## cubic Si9P4S12 in I-43m, #217
r2SCAN results
volume per atom: 23.5 A^3/atom

## hexagonal WN2 in P-6m2, #187
r2SCAN results
volume per atom: 9.5 A^3/atom
measured: WN2 (R-3m): volume = 13.18 Å³/atom (diffraction)

## hexagonal LaRu3B2 in P6/mmm, #191
r2SCAN results
volume per atom: 13.6 A^3/atom
measured: volume = 13.63 Å³/atom (diffraction)

## triclinic MgS5Br4 in P1, #1
r²SCAN+rVV10 results
volume per atom: 28.7 A^3/atom

## monoclinic CsY4TaO9 in P21/m, #11
r²SCAN+rVV10 results
volume per atom: 14.6 A^3/atom

## Cu3AsSe2 in P-6m2
r2SCAN results
volume per atom: 19.8 A^3/atom

## hexagonal GeSb4Te7
r²SCAN+D4 results
volume per atom: 31.9 A^3/atom

## monoclinic AgCuGa2Te2Se2 in C2, #5
r²SCAN+rVV10 results
volume per atom: 25.6 A^3/atom

## monoclinic Y2MgGeO6 in P21/c, #14
HSEsol results
volume per atom: 10.7 A^3/atom

## rhombohedral BaNi2(AsO4)2 in R-3, #148
r²SCAN+U+rVV10 results
volume per atom: 12.6 A^3/atom
measured: volume = 12.82 Å³/atom (diffraction)

## tetragonal Ni17CuSn4TeSe3 in P4mm, #99
r2SCAN results
volume per atom: 13.8 A^3/atom

## rhombohedral Ti3Ge2N6 in R-3m, #166
r2SCAN results
volume per atom: 10.7 A^3/atom

## hexagonal LaPt3Be2 in P6/mmm, #191
PBEsol results
volume per atom: 15.3 A^3/atom

## monoclinic NaInGe2N4 in Pc, #7
r2SCAN results
volume per atom: 12.9 A^3/atom

## trigonal Bi2Pd5Te6Br2 in P-3m1, #164
r²SCAN+rVV10 results
volume per atom: 25.3 A^3/atom

## tetragonal Cs2CaI4 in I4/mmm, #139
r²SCAN+rVV10 results
volume per atom: 49.9 A^3/atom

## tetragonal Ta8BiTe in I4mm, #107
r²SCAN+rVV10 results
volume per atom: 20.8 A^3/atom

## orthorhombic RbNi12Be8CdAs4 in Pmmm, #47
r2SCAN results
volume per atom: 12.9 A^3/atom

## orthorhombic HfS2 in Pnma, #62
r²SCAN+rVV10 results
volume per atom: 22.3 A^3/atom

## orthorhombic NaGaSe2 in Fdd2, #43
r²SCAN+rVV10 results
volume per atom: 24.9 A^3/atom

## tetragonal RbIn9As8Te2 in I-4m2, #119
r²SCAN+rVV10 results
volume per atom: 29.9 A^3/atom

## rhombohedral NaBa3Cu3P3 in R3m, #160
r²SCAN+rVV10 results
volume per atom: 25.4 A^3/atom

## trigonal Ra6AgS5 in P-3m1, #164
r²SCAN+rVV10 results
volume per atom: 36.8 A^3/atom

## monoclinic NbMo2O8 in Cm, #8
r²SCAN+rVV10 results
volume per atom: 13.7 A^3/atom